## RuB (I4$_1$md)
r2SCAN results
formation energy per atom: -0.28 eV per atom

## RbTlBr$_3$ (P2$_1$/c)
HSE06 results
calculated electronic band gap: 1.41 eV

## Li3Co5O8 (R-3m)
r²SCAN+U results
calculated electronic band gap: 1.78 eV

## GdScBe$_2$Si$_2$ (P$\bar{6}$m2)
PBEsol results
constant-volume pressure rise per kelvin at room temperature from DFT-PBEsol: 2.60 MPa/K

## LuSCl (P2$_1$/c)
HSE06 results
calculated electronic band gap: 3.74 eV

## NaSnAs (P6$_3$mc)
rev-vdW-DF2 results
calculated electronic band gap: 0.18 eV
experiment: band gap 0.65 eV (powder, diffuse reflectance)

## VAl (Cmmm)
r2SCAN results
bulk modulus: 113 GPa

## SrP2O6 (Fdd2)
r2SCAN results
average volume per atom: 14.8 Å³ per atom
experiment: SrP2O6 (P21/c): volume 13.76 Å³/atom (diffraction)

## MgAl$_2$H$_8$ (C2/m)
r2SCAN results
average volume per atom: 9.6 Å³ per atom

## K2HgGeO4 (I-4)
r²SCANh results
net spin moment: 0.00 μB/atom

## HgPd2F6 (Pmn21)
r2SCAN results
net spin moment: 0.00 μB/atom

## LuHfN (P3m1)
r2SCAN results
calculated electronic band gap: 0.00 eV

## Mg2Pt (P-3m1)
PBE results
formation energy per atom: -0.58 eV per atom
experiment: Mg2Pt (I4/mcm): formation enthalpy -195.6 kJ/mol (powder, 298 K, solution calorimetry in tin)

## KGaF$_4$ (Cmcm)
r2SCAN results
net spin moment: 0.00 μB/atom

## K2AsBr5 (I4mm, No. 107)
HSEsol results
net spin moment: 0.00 μB/atom

## LaNbSiH (P4/nmm)
r2SCAN results
average volume per atom: 18.3 Å³ per atom

## KLi$_2$BSe$_3$ (P2$_1$/m)
PBE results
formation energy per atom: -0.86 eV per atom

## MnPd2F6 (P42/mnm)
HSE06 results
calculated E$_g$^dir: 2.68 eV
ρ: 5.08 g/cm³

## Mn$_8$Co$_5$Pd$_3$ (Pm$\bar{3}$m)
r2SCAN results
calculated electronic band gap: 0.00 eV

## K$_2$LiCuTe$_2$ (P$\bar{4}$m2)
r²SCAN+rVV10 results
ρ: 4.05 g/cm³
energy above the lowest-energy combination of other phases: 34 meV atom⁻¹
E$_{coh}$ per atom: 3.04 eV per atom

## Tl2PbCdSe4 (C2)
r²SCAN+rVV10 results
formation energy per atom: -0.48 eV per atom

## Zn3FeScO6 (R3m)
r²SCAN+U results
ρ: 5.10 g/cm³
energy above the lowest-energy combination of other phases: 21 meV atom⁻¹

## Rb2Pd3S4 (Fmmm)
an optimally tuned hybrid (PBE-based, with a spin-orbit correction) results
excess of the minimum direct energy gap over E$_g$ as predicted by the optimally tuned hybrid: 0.13 eV

## NiAs-type RhTe
r2SCAN results
shear modulus μ: 38 GPa
modulus of elasticity in tension: 104 GPa

## Mg(CN)$_2$ (P$\bar{4}$3m)
PBE results
average volume per atom: 24.2 Å³ per atom

## CeFeSi (I4$_1$md)
r2SCAN results
maximum on-site magnetic moment: 2.55 μ_B
saturation magnetic polarisation J$_s$: 0.29 T
absolute value of the spin polarization at E$_F$: 58 %

## Cs2HgPtF6 (Fm-3m, No. 225)
r2SCAN results
average volume per atom: 21.7 Å³ per atom

## Rh$_3$Be$_4$ (C2/m)
r2SCAN results
formation energy per atom: -0.63 eV per atom

## GeAs$_2$S$_5$ (P2$_1$)
r²SCAN+D4 results
formation energy per atom: -0.22 eV per atom

## Ag2TaNbS4 (R3m)
r2SCAN results
ρ: 6.89 g/cm³
E$_{coh}$ per atom: 4.89 eV per atom
DOS(E$_F$): 0.09 per eV per atom

## BaBeSi (P63/mmc), compare: mixture
RPBE against the same mixture results
energy above the competing-phase mixture (RPBE): 127 meV atom⁻¹

## KNaCoFe2O5 (P21)
r2SCAN results
formation energy per atom: -1.61 eV per atom